Simulation summary

We ran DFT-PBEsol on HfGeTi$_2$O$_8$ in P2, monoclinic and found that its mean atomic volume is 11.8 Å³/atom.
When CdI2-type HfSe$_2$ ((0001) plane strained biaxially by -1.5%) is calculated with DFT (LDA), the strain energy per atom is 5.328 meV atom⁻¹ and the mean in-plane stress σ$_∥$ (positive = tensile) is -2.050 GPa.
When Ti$_3$ZrHf$_2$H$_6$ in Pm, monoclinic is calculated with LDA (VWN), the average DOS within approximately ±0.4 eV of the Fermi level is 0.622 states/eV per atom.
When Al$_2$CoNb in I$\bar{4}$m2, tetragonal is calculated with MACE-MPA-0 (machine-learned potential), the elastic modulus C$_{44}$ is 47.38 GPa and the polycrystalline Poisson's ratio ν (Hill average) is 0.401.
When L21-AlNi$_2$Ti is calculated with MACE-MPA-0 (machine-learned potential), the mean atomic volume is 12.7 Å³/atom.
We ran DFT-r2SCAN on antifluorite PbMg$_2$ (P = 4 GPa) and found that its mean atomic volume is 24.4 Å³/atom. Experimentally, PbMg2 (Fm-3m) at ambient pressure has a volume of 26.38 Å³/atom (293 K, diffraction).
We ran DFT-HSE06 on PdMgO$_2$ in R$\bar{3}$m, rhombohedral and found that its calculated bandgap is 0.00 eV.
We ran PET-OMat-S (machine-learned potential) on PbGe9 in Imm2 (remark: without LO-TO splitting) and found that its ω$_{max}$(Γ) is 266 cm^-1.
We ran PBE+D3(BJ) on NbMg$_2$Te$_2$ in P6$_3$/mmc, hexagonal and found that its mean atomic volume is 23.6 Å³/atom.
When Mo$_2$S$_3$Se in P3m1, trigonal is calculated with MACE-MPA-0+D3(BJ) (machine-learned potential), the mean atomic volume is 18.3 Å³/atom.
When ScSi$_2$TaO$_8$ in I$\bar{4}$m2, tetragonal (+2% [001] uniaxial strain) is calculated with DFT-PBE, the electron band mass is 1.71 m0.
When γ′-Co$_4$N (+1.6% [111] uniaxial strain) is calculated with DFT (LDA), the magnetization M is 1.20 μB per atom.